Simulation summary

Within HSE06@PBE, Sb$_{2}$Sn$_{2}$O$_{7}$ in Fd$\bar{3}$m is found to have a computed smallest valence-to-conduction band gap at the same k-point of 3.379 eV.

Within PW91, CdMnTe$_{2}$ (cadmium manganese telluride) in P3m1 (remark: not the ground state) is found to have a net spin moment of 1.25 Bohr magnetons per atom.

CuO (copper oxide) in P6$_{3}$mc was studied in PBE, where its near-Fermi-level density of states (DOS, window half-width ≈ 0.2 eV) equals 1.122 states/eV per atom.

Within LDA, SrHfO$_{2}$ (strontium hafnium oxide) in R3m (remark: doubtful: it includes the strain energy of another functional's geometry) is found to have a formation energy per atom of -2.68 eV/atom.

Within PBEsol, CuLaNb$_{2}$O$_{7}$ (copper lanthanum niobium oxide) in I$\bar{4}$m2 is found to have a formation energy per atom of -2.58 eV/atom.

CaPbS$_{2}$ (calcium lead sulfide) in P4/mmm was studied in PBE, where its computed smallest valence-to-conduction band gap at the same k-point equals 0.772 eV.

Na$_{2}$Mn$_{2}$PAs in P4mm (alternating spin-up and spin-down (001) planes) was studied in revPBE (remark: doubtful: it includes the strain energy of another functional's geometry), where its ΔE vs. FM start equals -13.47 meV per Mn atom.

Na2LiAsO4 in P-6m2 was studied in revPBE, where its formation energy per atom equals -1.12 eV/atom.

Within HSE06@PBE, MgZnO$_{2}$ (magnesium zinc oxide) in R$\bar{3}$m is found to have a computed smallest valence-to-conduction band gap at the same k-point of 5.151 eV. As measured, MgZnO2 (alloy, P63mc) has a band gap of 4.5 eV (film).

Within PBE+D3(BJ), Pb3SiGe4 in P3m1 is found to have a computed bandgap of 0.00 eV.

diamond-cubic Sn (at a pressure of 1.5 GPa) was studied in LDA, where its near-Fermi-level density of states (DOS, window half-width ≈ 0.2 eV) equals 0.052 states/eV per atom.

A 2D slab of BiSb$_{3}$Te$_{6}$ was studied in PBEsol, where its VBM depth below vacuum equals 5.18 eV.

Hf$_{4}$ZrN$_{5}$ (hafnium zirconium nitride) in R$\bar{3}$m (biaxially strained by -1.5% in the (0001) plane) was studied in PBEsol, where its near-Fermi-level density of states (DOS, window half-width ≈ 0.2 eV) equals 0.310 states/eV per atom, its strain energy equals 8.059 meV per atom and its average of the two in-plane principal stresses (tension taken as positive) equals -7.520 GPa.

WSeTe in P3m1 (at a pressure of 2 GPa) was studied in PBE+D3(BJ), where its DOS(E$_{F}$) equals 0.300 states/eV per atom and its average Fermi velocity equals 3.663 10⁵ m/s.

Ge$_{2}$Si$_{5}$C$_{5}$ in P3m1 was studied in r2SCAN+rVV10, where its computed bandgap equals 0.00 eV.

Co$_{2}$SiGe in P4/mmm (+2% uniaxial deformation along [110], cell otherwise fixed) was studied in r²SCAN, where its near-Fermi-level density of states (DOS, window half-width ≈ 0.2 eV) equals 0.209 states/eV per atom, its average Fermi velocity equals 7.422 10⁵ m/s, its DOS spin polarization near E$_{F}$ equals 26.95 % and its largest single-site spin moment (m$_{max}$) equals 0.975 Bohr magnetons.

NbFeB in P-62m was studied in r²SCAN, where its near-Fermi-level density of states (DOS, window half-width ≈ 0.2 eV) equals 0.433 states/eV per atom.

HfNbTi$_{2}$O$_{8}$ (hafnium niobium titanium oxide) in Cmm2 (uniaxial strain ∥ [100]: -1%) was studied in PBEsol, where its net spin moment equals 0.07 Bohr magnetons per atom.

Within r²SCAN, In3GaSbP3 in R3m (-0.5% biaxial strain in the (0001) plane) is found to have a computed smallest valence-to-conduction band gap at the same k-point of 0.410 eV.

Within PBE, RbCd2AsSe in I-4m2 is found to have a formation energy per atom of -0.47 eV/atom.

Within PBEsol, CoNi$_{2}$Cu$_{2}$ intermetallic in R3m (biaxially strained by -1% in the (0001) plane) is found to have an ε$_{zz}$ (z normal to the (0001) plane) of 0.635 %.

Within PBEsol, a sheet of PbBi2Se4 (+2% uniaxial strain in its plane, at right angles to a shortest lattice vector) is found to have a strain energy of 2.023 meV per atom and a uniaxial stress as force per unit width (positive for tension) of 1.607 N/m.

Within r²SCAN, SrFe$_{2}$P$_{4}$O$_{14}$ in P$\bar{1}$ is found to have a net spin moment of 0.00 Bohr magnetons per atom.

LiAgSe (lithium silver selenide) in P4/nmm was studied in PBEsol (remark: doubtful: the k-mesh, or the interpolation on it, may be too coarse), where its lattice parameter c equals 6.519 angstrom, its crystal density equals 6.223 g/cc, its mean nearest-neighbor separation equals 2.599 angstrom, its shortest Ag nearest-neighbour distance equals 2.689 angstrom and its d$_{max}$ from Ag to its first coordination shell equals 2.991 angstrom.